{"formula": "InAlP2", "sg": "P3m1", "xc": "DFT-HSE06", "electron effective mass [m0]": 0.35}
{"formula": "RbCuMnTe₂", "sg": "I4̄m2, #119", "xc": "DFT (LDA)", "remark": "doubtful: it includes the strain energy of another functional's geometry", "heat of formation [eV per atom]": -0.27}
{"formula": "Ba₃Mn₂FeO₉", "sg": "P3m1, #156", "case": "(0001) in-plane biaxial strain of -1.5%", "xc": "BEEF-vdW", "density of states within about 0.4 eV of the Fermi energy [states/eV per atom]": 0.428, "spin polarization near E_F [%]": 31.32, "maximum site-projected spin moment [μ_B]": 3.132}
{"formula": "ordered Sn₀.₂₅Si₀.₇₅", "sg": "P4̄m2, #115", "xc": "SCAN+rVV10", "atomic volume [Å3/atom]": 23.2}
{"formula": "V7Sn", "sg": "I4/mmm", "xc": "HISS", "density of states within about 0.2 eV of the Fermi energy [states/eV per atom]": 0.734}
{"formula": "Mn₆GaSn", "sg": "P4/mmm, #123", "xc": "MACE-MPA-0 (machine-learned potential)", "remark": "not the ground state", "c44 [GPa]": 97.76, "isotropic Poisson ratio (VRH)": 0.244, "polycrystalline P-wave velocity [km s⁻¹]": 4.737, "polycrystalline transverse sound velocity [km s⁻¹]": 2.755, "Debye characteristic temperature from elastic data [K]": 380.4}
{"formula": "Zr6FeCd5", "sg": "Immm", "xc": "DFT-r2SCAN", "heat of formation [eV per atom]": -0.06}
{"formula": "Ni", "sg": "Fm-3m", "case": "-0.75% uniaxial strain along [111]", "xc": "r2SCAN+SOC", "density of states within about 0.2 eV of the Fermi energy [states/eV per atom]": 1.290, "maximum site-projected spin moment [μ_B]": 0.733, "largest single-atom μ_orb (magnitude) [μ_B]": 0.049, "expt.": "unstrained Ni (Fm-3m): ordered moment 0.62 μB (for Ni, neutron scattering)"}